DFT results

| crystal | space group | system | method | result | lab value |
|---|---|---|---|---|---|
| KPtF6 | R-3m | (11-20) surface, 3.8 Å film | PBEsol | electronic DOS in a window of about ±0.2 eV centered on the Fermi energy 1.800 states/eV per atom | - |
| wurtzite-stannite Cu2CdSiS4 | - | zinc incorporated on the cadmium sublattice, 1 in 4 | HSE06 | theoretical largest energy gap near the Fermi level 2.406 eV; theoretical energy gap between occupied and unoccupied states 2.406 eV | undoped Cu2CdSiS4 (Pmn21): band gap = 2.52 eV (powder, UV/Vis/NIR diffuse reflectance) |